According to PBEsol, Lu₂Sc₆SbAs₇ (space group Imm2) (uniaxial strain ε = -1% along [010]) has a volume of 20.8 Å³/atom.
At the r2SCAN level, KNaSr2Cl6 (space group R3) shows a volume of 31.0 Å³/atom.
At the MEAM (force field) level, Co₂Pt intermetallic (space group P3̄m1) ((0001)-plane biaxial strain: +1%) shows a volume of 12.9 Å³/atom.
According to r2SCAN, barium palladium phosphide (BaPdP) (space group P6₃/mmc) has a volume of 24.4 Å³/atom.
At the PBEsol level, ScPt₅In₂ intermetallic (space group I4/mmm) ((001)-plane biaxial strain: +0.75%) shows a volume of 16.5 Å³/atom.
At the PBEsol level, Cs₄Tl₄Te₄SeS (space group P1̄) ((001)-plane biaxial strain: -0.75%) shows a volume of 40.8 Å³/atom.
At the SevenNet-l3i5 (machine-learned potential) level, Cd3Dy (space group I4/mmm) (-1.2% uniaxial strain along [110]) shows a volume of 23.3 Å³/atom.
At the rev-vdW-DF2 level, barium bismuth vanadium nitride (Ba₂BiVN₄) (space group P4mm) shows a volume of 18.4 Å³/atom.
At the HSE06+D3 level, PdN₂F₁₄ (space group I4/m) ((001)-plane biaxial strain: +1.5%) shows a volume of 13.2 Å³/atom.
According to r2SCAN+rVV10, iron tin selenide (Fe₃SnSe₂) (space group P6₃/mmc) has a volume of 19.1 Å³/atom.
At the PBEsol level, ZnCdH₄F₈ (space group F222) shows a volume of 9.4 Å³/atom.
According to rev-vdW-DF2, TeAsBr (space group C2/m) has a volume of 28.6 Å³/atom.
According to PBEsol, Rb₂SI₄ (space group I4/mmm) has a volume of 44.2 Å³/atom.
At the r2SCAN level, Zr3PdSi3 (space group C2/m) (+1.5% biaxial strain in the (001) plane) shows a volume of 17.6 Å³/atom.
According to r2SCAN, GdKSe2 (space group R-3m) has a volume of 29.7 Å³/atom.
At the PBEsol level, Si7Ge5 (space group Cm) shows a volume of 16.5 Å³/atom.
According to PBEsol, InAt (space group Fm-3m) has a volume of 40.9 Å³/atom.
According to rVV10, Ge3Cl8 (space group F-43c) (at 2 GPa) has a volume of 26.0 Å³/atom.
At the r2SCAN+D3(BJ) level, C₄H₈N₂S₃ (space group P2₁) (3 GPa) shows a volume of 9.6 Å³/atom.
According to PBEsol, NiCu3Al (space group I4mm) (at 7.5 GPa) has a volume of 11.2 Å³/atom.
According to r2SCAN+D3(BJ), TaTi2Se6 (space group C2/m) (-2.4% biaxial strain in the (001) plane) has a volume of 22.0 Å³/atom.
According to PBEsol, RbCdInI₄Br₂ (space group C2) ((001)-plane biaxial strain: +1.5%) has a volume of 41.4 Å³/atom.
At the PET-OMat-S (machine-learned potential) level, BaAg₂Pd intermetallic (space group Cmcm) shows a volume of 25.7 Å³/atom.
According to MACE-MPA-0 (machine-learned potential), Ru7Al3 (space group C2/m) (at 4 GPa) has a volume of 13.8 Å³/atom.
According to LDA, PuGe3 (space group Pm-3m) (remark: not the ground state) has a volume of 17.8 Å³/atom.
According to MACE-MPA-0 (machine-learned potential), LaRhGa intermetallic (space group P6̄2m) has a volume of 21.0 Å³/atom.
At the r2SCAN+rVV10 level, C₁₄H₁₈Br₂At₂N₂ (space group P1̄) shows a volume of 12.1 Å³/atom.
In the lab, GeTe (Fm-3m) shows a volume of 27.27 Å³/atom (diffraction). At the r2SCAN level, α-GeTe shows a volume of 27.9 Å³/atom.
At the PET-OMAD-S (machine-learned potential) level, Sr₂Ir intermetallic (space group Fm3̄m) shows a volume of 30.1 Å³/atom.
At the r2SCAN level, MoCr₄Al intermetallic (space group F4̄3m) (uniaxial strain ε = -0.75% along [110]) shows a volume of 12.6 Å³/atom.
Experiment gives H2TeNF5 (P21) a volume of 12.69 Å³/atom (160 K, diffraction). At the rev-vdW-DF2 level, H₂TeNF₅ (space group P2₁) shows a volume of 12.2 Å³/atom.
At the r2SCAN level, Ruddlesden–Popper Sr₃V₂O₇ (3 GPa) shows a volume of 12.2 Å³/atom.